Computed values

In3Sb2 [P-3m1] by HSE (remark: without LO-TO splitting) → highest optical phonon frequency at Γ 132 cm⁻¹
Bi2SO6 [No. 68] by r²SCAN (remark: without LO-TO splitting) → highest optical phonon frequency at Γ 1125 cm⁻¹
AgSbO3 [C2/m] by GGA-PBEsol (remark: without LO-TO splitting) → highest optical phonon frequency at Γ 622 cm⁻¹
In2Ga2P3Bi [Cmm2] by GGA-PBEsol (remark: without LO-TO splitting) → highest optical phonon frequency at Γ 311 cm⁻¹
BaAgSn3 [I4mm] by PET-OMat-S (machine-learned potential) (remark: without LO-TO splitting) → highest optical phonon frequency at Γ 154 cm⁻¹
KInO2 [P63/mmc], -1% biaxial strain in the (11-20) plane by MACE-MPA-0 (machine-learned potential) (remark: without LO-TO splitting) → highest optical phonon frequency at Γ 486 cm⁻¹
Mo5Hf [No. 123] by r²SCAN (remark: without LO-TO splitting) → highest optical phonon frequency at Γ 273 cm⁻¹
AlB2P2As [No. 119] by SevenNet-l3i5 (machine-learned potential) (remark: without LO-TO splitting) → highest optical phonon frequency at Γ 700 cm⁻¹
Ru2TaMg [No. 225] by GGA-PBEsol (remark: without LO-TO splitting) → highest optical phonon frequency at Γ 337 cm⁻¹
Ga3ZnCa [No. 119] by PET-OMat-S (machine-learned potential) (remark: without LO-TO splitting) → highest optical phonon frequency at Γ 228 cm⁻¹
Sn4AuCo [No. 123] by HSE03 (remark: without LO-TO splitting) → highest optical phonon frequency at Γ 175 cm⁻¹
ZnTe (zinc telluride) [No. 181], shear strain of +4.5% between the [0001] and [1-100] directions by r²SCAN (remark: without LO-TO splitting) → highest optical phonon frequency at Γ 200 cm⁻¹ [measured: unstrained ZnTe (zinc blende, F-43m): highest zone-centre phonon = 177 cm⁻¹ (single crystal, 300 K, off-resonance Raman)]